[DFT (PBE)] Ge2TeSe [R3m], -1% biaxial strain in the (0001) plane: atomic volume = 26 Å³/atom
[LAK] rutile germanium(IV) oxide: calculated minimum vertical band gap = 2.368 eV; vs experiment: band gap = 4.68 eV (rutile, 10 K, optical absorption)
[MACE-MPA-0 (machine-learned potential)] HfNbO4 [Pc]: E_form = -3.1 eV per atom
[DFT (PBEsol)] rhombohedral AlInO3 [R3m, #160] (remark: without LO-TO splitting): highest-frequency Γ mode without LO–TO splitting = 648 1/cm